formula; symmetry; system; method; result; experiment
bcc nickel; -; -; r²SCAN; net moment 0.65 μB/atom; Ni (bcc, Im-3m): saturation moment per atom 0.52 μB (film, grown on GaAs(100), thickness up to 3.5 nm)
WCu; R-3m; (0001)-plane biaxial strain: -2.25%, cell clamped out of plane; EAM (force field); "energy relative to the unstrained cell 18.14 meV/atom; mean in-plane stress, positive in tension -8.806 GPa"; -
tungsten disulfide; P6_3/mmc; +1.5% equibiaxial strain in (0001); LDA; calculated band gap 0.80 eV; unstrained WS2 (P63/mmc): band gap 1.4 eV (indirect, bulk)
cubic LAO; Pm-3m; -4.5% [111] uniaxial strain; LDA; volume 10.2 Å³/atom; unstrained LaAlO3 (Pm-3m): volume 11.08 Å³/atom (diffraction)
Ca2AlTaO6; P4/mmm; same cell size and shape as Pb2AlTaO6; GGA-PBE; calculated smallest direct gap 2.462 eV; -
Pt2Ni2GeSi3; P4mm; +2% biaxial strain in the (001) plane; optB86b-vdW; density of states within about 0.2 eV of the Fermi level 0.289 states/eV per atom; -
Mn3Ag2Cu5; P4/mmm; -; r²SCAN; net moment 1.16 μB/atom; -
PZT 50/50; Fm-3m; pressurized to 2.5 GPa; r²SCAN; "lattice constant a 8.057 Å; density 8.248 g/cm³; mean distance to the nearest neighbour 2.145 Å; shortest distance from Pb to its first shell of neighbours 2.849 Å; longest distance from Pb to its first shell of neighbours 2.849 Å; change in volume -1.330 %"; -
ordered Sn0.5Si0.5O2; Cmmm; -1% equibiaxial strain in (001); rigid-ion Morse (force field); "energy relative to the unstrained cell 3.154 meV/atom; mean in-plane stress, positive in tension -5.064 GPa"; -
zinc indium selenide; Aem2; +2.4% equibiaxial strain in (001); GGA-PBEsol; "hole mass (harmonic mean over directions) 0.286 m_e; energy relative to the unstrained cell 4.286 meV/atom; mean in-plane stress, positive in tension 1.072 GPa"; -
chalcopyrite zinc germanium arsenide; -; -; GGA-PBEsol; "lattice constant a 5.661 Å; lattice constant c 11.20 Å; density 5.327 g/cm³; mean distance to the nearest neighbour 2.440 Å; shortest distance from As to its first shell of neighbours 2.438 Å; longest distance from As to its first shell of neighbours 2.446 Å"; a = 5.672, c = 11.153 Å (chalcopyrite, 298 K), density 5.32 g/cm³ (chalcopyrite)
GeSi3O8; C2/m; -; r²SCAN; "lattice constant a 8.468 Å; lattice constant b 5.444 Å; lattice constant c 4.245 Å; density 4.835 g/cm³; mean distance to the nearest neighbour 1.772 Å; β of the conventional cell 90.44 °"; -